r2SCAN meta-GGA gives Ba₄GeTe₂ (I-42d, No. 122) (temperature: 300) a share of the heat-carrying phonons' scattering that is by four-phonon collisions at 300 K by the Boltzmann equation in r2SCAN of 12 % and a free path beyond which half of the heat is carried at 300 K by the Boltzmann equation in r2SCAN of 8.6 nm.
r2SCAN meta-GGA gives Ba₂CaIr₄ (Immm, No. 71) a net moment of 0.08 μB/atom.
r2SCAN meta-GGA gives Al₄O₂(BO₄)(BO₃) (Cmc2₁, No. 36) a volume of 10.0 Å³/atom. As measured, Al4O2(BO4)(BO3) (C2/m) has a volume of 10.30 Å³/atom (293 K, diffraction).
r2SCAN meta-GGA gives Cu₂NiSn (F-43m, No. 216) a net moment of 0.00 μB/atom.
r2SCAN+rVV10 gives K4HgSb2 (R-3m) a static permittivity of 7.7.
r2SCAN meta-GGA gives CsNbN₂ (Ima2, No. 46) (nonmagnetic calculation) an energy of formation of -1.01 eV/atom.
DFT (PBEsol) predicts that SrCaPt (F-43m, No. 216) (wavelength: 633, thickness: 10) has a least plasma energy over polarisations of 2.05 eV, a ratio of the second-greatest to the greatest of the three principal plasma energies of 1, a width of the clear window above the lowest plasmon of 0.00 eV, a reflectance at 633 nm of 67 %, a plasmonic quality −ε1/ε2 at 633 nm of 0.76 and a lightness L* of 85.
r2SCAN+rVV10 gives LiSi₅BO₁₂ (P2₁, No. 4) a density of 2.16 g/cm³, an energy above competing phases of 60 meV/atom and a cohesive energy of 6.39 eV/atom.
r2SCAN meta-GGA gives LiLaSbAs (P4/nmm, No. 129) a density of 5.90 g/cm³, an energy above competing phases of 5 meV/atom, a cohesive energy of 3.89 eV/atom and a states at Fermi level of 0.06 per eV per atom.
r2SCAN+D4 predicts that paraelectric SbSI (Pnma) has an energy of formation of -0.37 eV/atom. When SbSI (phase not stated) is measured, the formation enthalpy is -25.4 kcal/mol (vapour pressure measurement).
HSE06 hybrid DFT gives MgCdSn₂O₆ (R3, No. 146) an energy of formation of -1.77 eV/atom.
r2SCAN meta-GGA predicts that BaAl₂ (P6/mmm, No. 191) has a resistivity at 300 K of a square wire 8 nm wide in r2SCAN of 67.5 μΩ cm.
r2SCAN+rVV10 gives Ca2Sn3Te5 (R-3m) a net moment of 0.00 μB/atom.
r2SCAN meta-GGA gives Ta2ReOs (Fm-3m) a phonon-limited resistivity at 300 K along the best direction in r2SCAN of 42.41 μΩ cm, a ratio of the highest to the lowest resistivity by direction in r2SCAN of 1, a phonon-limited resistivity at 77 K by Ziman's formula in r2SCAN of 7.13 μΩ cm, a rise of the phonon-limited resistivity with temperature at 300 K in r2SCAN of 0.355 % per K, a Drude lifetime of the electrons at 300 K in r2SCAN of 4.7 fs and a plasma energy in r2SCAN of 4.96 eV.
DFT (PBEsol) gives Au₅Sn (R32, No. 155) a phonon-limited resistivity at 300 K of 13.0 μΩ cm.
r2SCAN meta-GGA predicts that CsCl-type TiFe has a resistivity at 300 K of a square wire 8 nm wide in r2SCAN of 33.5 μΩ cm.
r2SCAN meta-GGA predicts that Cd₅(BO₃)₃Cl (Cm, No. 8) has a volume of 12.6 Å³/atom. Measurements on it find a volume of 12.50 Å³/atom (296 K, diffraction).
HSE06 hybrid DFT predicts that KNbNiAs2 (I-4m2) has a theoretical band gap of 0.38 eV.
r2SCAN meta-GGA gives CsIn3SnAs2 (Imm2) (no spin) a density of 5.22 g/cm³ and a states at Fermi level of 0.147 per eV per atom.
HSE06+D3 predicts that Li₂Ba₂SiH₂ (P-3m1, No. 164) has a theoretical least direct gap of 0.99 eV and a density of 3.74 g/cm³.
r2SCAN meta-GGA gives scheelite-type calcium tungstate (remark: without LO-TO splitting) a top optical phonon of 925 cm-1. In experiments on it, the highest zone-centre phonon is 912 cm⁻¹ (scheelite, single crystal, Raman, Ag mode).
r2SCAN meta-GGA predicts that Li₂HfI₆ (P-31m, No. 162) has an electronic permittivity by r2SCAN of 5.09.
r2SCAN+rVV10 predicts that AsTeI (Pc, No. 7) has a density of 5.47 g/cm³, an energy above competing phases of 37 meV/atom and a cohesive energy of 2.43 eV/atom.
r2SCAN+rVV10 predicts that La₆ZnIn (P4/mmm, No. 123) has a density of 6.83 g/cm³, a cohesive energy of 3.95 eV/atom and a states at Fermi level of 1.198 per eV per atom.
r2SCAN+rVV10 predicts that calcium bromide (CaBr₂) (P-31m, No. 162) has a volume of 31.9 Å³/atom. In experiments on CaBr2 (Pnnm), the volume is 32.74 Å³/atom (diffraction).
r2SCAN meta-GGA gives FeCuBe2 (P4/mmm) (no spin) an energy of formation of 0.04 eV/atom.
RPBE against the same mixture predicts that TaNbB₄ (Pmmm, No. 47) (compare: mixture) has an energy in RPBE above the mixture of its competing phases of 25 meV per atom.
r2SCAN meta-GGA predicts that calcium tantalum oxynitride (CaTaO₂N) (Cc, No. 9) has a theoretical least direct gap of 2.66 eV. Measurements on CaTaO2N (Pnma) find an optical gap of 2.4 eV (powder, diffuse reflectance onset).
r2SCAN+rVV10 predicts that HoCuS2 (Pnma) (remark: 4f moments left out) has a net moment of 0.00 μB/atom.
r2SCAN meta-GGA gives Sc₃SiS₂ (Immm, No. 71) a volume of 18.7 Å³/atom.
DD-r2SCANH with spin-orbit coupling predicts that HgSO4 (Pmn21) has an excess of the least direct gap over the band gap by DD-r2SCANH of 0.60 eV.
DFT (PBEsol) gives NaCa₃N (R3m, No. 160) a resistivity at 300 K of a square wire 8 nm wide of 17.5 μΩ cm.